DFT results

compound; method; atomic volume [Å3/atom]; measured
wurtzite indium monoantimonide; PET-OMAD-S (machine-learned potential); 34.6; InSb (F-43m): volume 33.98 Å³/atom (diffraction)